Task: estimate the DFT-r2SCAN result for Ca3SiO (Imma).
Answer: volume 20.7 Å³ per atom
As measured, Ca3SiO (Pnma) has a volume of 20.98 Å³/atom (diffraction).

Task: estimate the DFT-PBE result for CdSb (P6₃mc).
Answer: volume 33.1 Å³ per atom
Experiment gives CdSb (Pbca) a volume of 28.46 Å³/atom (diffraction).

Q: What does PBE+D3(BJ) give for BiTaSe₄ (P6̄m2) ((0001) biaxial strain, ε = +3%)?
A: The volume is 24.9 Å³ per atom.

Q: What does PET-MAD-S 1.6 (machine-learned potential) give for α-CuInSe₂ (+1.5% [110] uniaxial strain)?
A: The volume is 24.7 Å³ per atom.
Experimentally, unstrained CuInSe2 (I-42d) has a volume of 24.29 Å³/atom (diffraction).

Task: estimate the DFT-PBE result for Zr₃Mn₈Zn (Cm).
Answer: volume 13.9 Å³ per atom

Task: estimate the DFT (LDA) result for Al₇As₄Sb₃ (R3m).
Answer: volume 24.9 Å³ per atom

Task: estimate the PET-OMat-S (machine-learned potential) result for ThBi₂ (P4/nmm).
Answer: volume 32.5 Å³ per atom
Measurements on it find a volume of 31.27 Å³/atom (diffraction).

Task: estimate the PET-OMat-S (machine-learned potential) result for Sc₃GaC (Pm3̄m).
Answer: volume 18.0 Å³ per atom

Task: estimate the PBE+D3(BJ) result for AuAlSSe (Pmm2).
Answer: volume 20.7 Å³ per atom

Task: estimate the GFN1-xTB (tight binding) result for Ga₆N₅As (R32) (4.5 GPa) (remark: doubtful: it relaxed to a cell whose proportions differ from the given one's by over 8%).
Answer: volume 14.3 Å³ per atom

Task: estimate the PET-MAD-S 1.6+D3(BJ) (machine-learned potential) result for Bi₄AsTe₄Cl (C2/m) ((100) biaxial strain, ε = -3%).
Answer: volume 31.7 Å³ per atom

Q: What does PET-OMat-S+D3(BJ) (machine-learned potential) give for ordered W₀.₅Mo₀.₅S₀.₂₅Se₁.₇₅ (Pm) ((001) biaxial strain, ε = +3%)?
A: The volume is 20.5 Å³ per atom.

Task: estimate the DFT-PBEsol result for ordered Ga₀.₆₂₅Al₀.₃₇₅As₀.₂₅Sb₀.₇₅ (Pm).
Answer: volume 27.3 Å³ per atom

Q: What does AM05 give for YScTa₂O₈ (P2) ((001) biaxial strain, ε = +0.8%)?
A: The volume is 12.1 Å³ per atom.

Q: What does DFT-PBEsol give for FeB-type TiSi (Pnma) ((010) biaxial strain, ε = +1.6%)?
A: The volume is 14.8 Å³ per atom.

Q: What does SevenNet-0 (machine-learned potential) give for ordered Hf₀.₄Ti₀.₆N (C2/m) ((001) biaxial strain, ε = -0.8%)?
A: The volume is 10.5 Å³ per atom.

Q: What does DFT-PBE give for β-ZrSi (Cmcm) ((010) biaxial strain, ε = -0.75%)?
A: The volume is 17.5 Å³ per atom.
Measurements on unstrained ZrSi (Cmcm) find a volume of 17.49 Å³/atom (diffraction).

Task: estimate the vdW-DF-C09 result for SiTe2 (P-3m1).
Answer: volume 27.7 Å³ per atom

Q: What does Stillinger-Weber (force field) give for ordered HgS₀.₂₅Te₀.₅Se₀.₂₅ (Pmm2)?
A: The volume is 29.9 Å³ per atom.

Task: estimate the DFT-PBE result for ordered Cd₀.₅Hg₀.₅Se (P4̄m2).
Answer: volume 30.3 Å³ per atom

Q: What does DFT-r2SCAN give for AgCu2Al (Fm-3m)?
A: The volume is 13.8 Å³ per atom.

Q: What does PET-OMAD-S (machine-learned potential) give for VMo₄Si₁₀ (I4/mmm) (7.5 GPa)?
A: The volume is 12.7 Å³ per atom.

Task: estimate the DFT-PBEsol result for ordered Ge₀.₂₅Si₀.₇₅ (Pmn2₁) ((010) biaxial strain, ε = +1.5%).
Answer: volume 21.1 Å³ per atom

Task: estimate the MACE-MPA-0 (machine-learned potential) result for Sc2GeSi (Amm2) (+1% biaxial strain in the (001) plane).
Answer: volume 18.9 Å³ per atom

Task: estimate the PBE+D3(BJ) result for rock-salt KBr (Fm-3m).
Answer: volume 35.1 Å³ per atom
In the lab, it shows a volume of 35.94 Å³/atom (diffraction).

Q: What does DFT-PBE give for ordered PdNiGe₀.₅Si₀.₅ (P6̄m2)?
A: The volume is 13.2 Å³ per atom.

Task: estimate the r²SCAN+D3(BJ) result for Mg₃Bi₂S₂Cl₈ (C2/m).
Answer: volume 24.3 Å³ per atom

Q: What does DFT-PBEsol give for A-type La₂O₃ (6 GPa)?
A: The volume is 15.2 Å³ per atom.
In the lab, La2O3 (Ia-3) at ambient pressure shows a volume of 18.62 Å³/atom (diffraction).

Q: What does DFT-PBE give for ordered In₀.₂₅Ga₀.₂₅Al₀.₅N (P4̄2m)?
A: The volume is 12.2 Å³ per atom.

Q: What does PET-OMAD-S (machine-learned potential) give for ordered CdSe₀.₅Te₀.₅ (Cm)?
A: The volume is 31.1 Å³ per atom.

Q: What does DFT-PBE give for chalcopyrite AgInTe₂?
A: The volume is 35.0 Å³ per atom.
When AgInTe2 (I-42d) is measured, the volume is 33.02 Å³/atom (diffraction).

Q: What does DFT-PBE give for AuBi4 (Ccce)?
A: The volume is 30.7 Å³ per atom.